DFT results

PBEsol predicts that PbBe3TeSSe2 (Cm, monoclinic) has a calculated bandgap of 1.30 eV.
r2SCAN predicts that In3O2 (R-3m, rhombohedral) has a calculated bandgap of 0.00 eV.
DSH gives KCd2InSe4 (I-42m, tetragonal) (under biaxial strain of +3% in the (001) plane) a calculated bandgap of 1.62 eV.
optB86b-vdW predicts that Ti6O (P-31m, trigonal) (+2% [11-20] uniaxial strain) has a calculated bandgap of 0.00 eV.
PBEsol+D3(BJ) predicts that Mg3ZnO4 (Imm2, orthorhombic) has a calculated bandgap of 2.38 eV.
r2SCAN gives Li3NbO4 (trilithium niobate) (I4/mmm, tetragonal) (at a pressure of 4.5 GPa) a calculated bandgap of 1.63 eV.
rev-vdW-DF2 gives HfRuRhGa (F-43m) (+4.5% biaxial strain in the (001) plane) a calculated bandgap of 0.00 eV.
PBEsol predicts that Ga6N5As (P31m, trigonal) has a calculated bandgap of 0.98 eV.
SCAN+rVV10 gives Ba2ZrTiO6 (Fm-3m, cubic) a calculated bandgap of 2.85 eV. In experiments on Ba2ZrTiO6 (alloy, Pm-3m), the band gap is 3.3 eV (diffuse reflectance).
evGW0@PBEsol predicts that B2PAs (I-42d, tetragonal) has a calculated bandgap of 1.92 eV.
vdW-DF3-opt2 gives LiNbO3 (lithium metaniobate) (P4mm, tetragonal) a calculated bandgap of 1.88 eV. As measured, LiNbO3 (R3c) has an optical gap of 3.79 eV.
OFR2 predicts that HfTi2GeO8 (C2/m) has a calculated bandgap of 1.93 eV.
GW (G0W0 from r²SCAN) predicts that Si4Se5SO2 (C2, monoclinic) has a calculated bandgap of 4.23 eV.
SCAN predicts that stannite Cu2CdSiTe4 has a calculated bandgap of 0.62 eV.
HSE06 gives Cd2SiS4 (I-42m) (+2% uniaxial strain along [100]) a calculated bandgap of 3.14 eV.
PBEsol+DMFT predicts that HfTiGe2O8 (I-4, tetragonal) has a calculated bandgap of 3.92 eV.